Computed values

Within MACE-MPA-0 (machine-learned potential), Ti4NbZr3Si8 in Pmm2, orthorhombic ((001) in-plane biaxial strain of +1.6%, no out-of-plane cell relaxation) is found to have an E_strain of 9.297 meV/atom and an avg. in-plane stress (+ = tension) of 5.534 GPa. Within LAK, CdCoO3 in P4/mmm (started as P4/mmm) (remark: doubtful: it includes the strain energy of another functional's geometry) is found to have a ΔH_f of -1.02 eV per atom. Within GLLB-SC, GeSiO4 in Fmmm, orthorhombic (pressurized to 4 GPa) is found to have an average electron effective mass of 0.61 m_0. Within DFT (PBEsol), WHfO4 in Pc, monoclinic is found to have a ΔH_f of -2.58 eV per atom. Within DFT (PBE), Hg4MgS5 in I-4m2, tetragonal (remark: doubtful: the gap is so narrow that the bands may be crossed or inverted) is found to have a calculated E_g^dir of 0.015 eV. Within PBE+D3(BJ), W3MoSe6Te2 in Pmm2 is found to have a distance from W to its farthest first-shell neighbor of 2.712 Å. HfZrSr2O6 in P4/mmm, tetragonal was studied in DFT (PBE) (remark: without LO-TO splitting), where its highest Γ-point phonon frequency equals 806 cm-1. Within DFT (PBEsol), GeSi4C in P3m1 (+1% biaxial strain in the (0001) plane) is found to have a relative change in the (0001) interplanar spacing of -0.474 %. Within rigid-ion Morse (force field), ZnMgO2 in P3m1, trigonal ([11-20] axis strained uniaxially by -0.75%) is found to have an average volume per atom of 11.8 A^3/atom. Within DFT (PBEsol), VRuO4 in Cmmm, orthorhombic ((001) in-plane biaxial strain of +1.5%) is found to have an average volume per atom of 10.0 A^3/atom. Ni2CoFe in F-43m, cubic was studied in revPBE, where its near-Fermi-level density of states (DOS, window half-width ≈ 0.2 eV) equals 1.129 states/eV per atom, its ⟨v_F⟩ equals 2.222 10⁵ m/s, its spin polarization ratio near the Fermi energy equals -71.97 % and its largest on-site spin moment equals 2.806 μ_B. antifluorite Rb2Se in Fm-3m (+0.8% biaxial strain in the (110) plane) was studied in PBE+D3(BJ), where its average volume per atom equals 43.3 A^3/atom. Experiment gives unstrained Rb2Se (Fm-3m) a volume of 42.97 Å³/atom (diffraction). Within PET-MAD-S 1.6+D3(BJ) (machine-learned potential), Sb4SSe3I4 in Pm, monoclinic is found to have an average volume per atom of 31.5 A^3/atom. Rb2LiCr3F12 in R-3m was studied in PBE+U, where its ΔH_f equals -3.11 eV per atom. Sn2Hf2Se3S5 in Cm, monoclinic was studied in optB88-vdW, where its calculated electronic band gap equals 0.00 eV. AlInSe2 in Cm, monoclinic ([100] axis strained uniaxially by +2%) was studied in PBE0@PBE, where its calculated electronic band gap equals 2.06 eV. zinc metastannate in R32, rhombohedral was studied in PBE+D3(BJ), where its directionally averaged hole effective mass (harmonic mean) equals 1.718 m_0, its isotropic shear modulus μ (Hill approximation) equals 53.28 GPa, its aggregate Young's modulus Y (VRH) equals 143.0 GPa, its elastic constant C11 equals 251.4 GPa and its elastic constant C12 equals 135.5 GPa. ZrHfN2 in P4/nmm, tetragonal (shear strain of +2.4% between the [100] and [001] directions) was studied in MACE-MPA-0 (machine-learned potential), where its E_strain equals 2.224 meV/atom and its shear stress σ_s equals 2.491 GPa. Within DFT (PBE), ZnPbS2 in R3m, rhombohedral is found to have a directionally averaged hole effective mass (harmonic mean) of 0.812 m_0. Sn2ZrHfO6 in P4/mmm was studied in DFT (PBE) (remark: doubtful), where its average electron effective mass equals 0.26 m_0. GaScN2 in P3m1, trigonal ((11-20) in-plane biaxial strain of +4.5%) was studied in DFT (PBEsol), where its relative change in the (11-20) interplanar spacing equals -3.244 %. Ge2Si in Imm2, orthorhombic was studied in DFT (PBEsol), where its isotropic shear modulus μ (Hill approximation) equals 53.83 GPa and its aggregate Young's modulus Y (VRH) equals 131.2 GPa. cadmium gallate in Fd-3m, cubic (using the CdIn2O4 cell parameters) was studied in DFT-LDA, where its average electron effective mass equals 0.07 m_0. MnHfCaSrO6 in Pmmm, orthorhombic was studied in MACE-MPA-0 (machine-learned potential) (remark: without LO-TO splitting), where its highest Γ-point phonon frequency equals 783 cm-1. aluminum nitride in F-43m, cubic ((001) in-plane biaxial strain of -1.6%) was studied in HSE06 hybrid DFT, where its calculated E_g^dir equals 5.590 eV. When AlN (F-43m) is measured, the smallest direct gap is 5.93 eV (film, spectroscopic ellipsometry). Co6WTa in P4/mmm, tetragonal was studied in SevenNet-0 (machine-learned potential), where its elastic constant C44 equals 98.92 GPa. Within DFT (PBEsol), VGaC2 in P3m1, trigonal ([0001] axis strained uniaxially by +1.5%) is found to have an average volume per atom of 11.6 A^3/atom. Within HSEsol, a sheet of AgGaSSe (remark: doubtful: this k-mesh is coarse for a metal) is found to have a WF of 4.92 eV. AlScN2 in R-3m, rhombohedral was studied in DFT (PBE), where its average volume per atom equals 10.0 A^3/atom. Within PET-OMAD-S (machine-learned potential), Pb6CdZnSe8 in P2/m (+3% biaxial strain in the (001) plane) is found to have an E_strain of 8.490 meV/atom and an avg. in-plane stress (+ = tension) of 1.714 GPa. WNbAs2P2 in Cm, monoclinic ([001] axis strained uniaxially by +3%) was studied in r2SCAN meta-GGA, where its a-axis length equals 8.926 Å, its b-axis length equals 3.282 Å, its c lattice constant equals 7.848 Å, its density equals 8.052 g/cm^3, its average nearest-neighbor distance ⟨d_NN⟩ equals 2.518 Å and its minimum first-shell coordination distance d_min of Nb equals 2.598 Å. Within DFT (PBE), RuAl2N3 in Pmmn (remark: doubtful: it includes the strain energy of another functional's geometry) is found to have a ΔH_f of -0.57 eV per atom.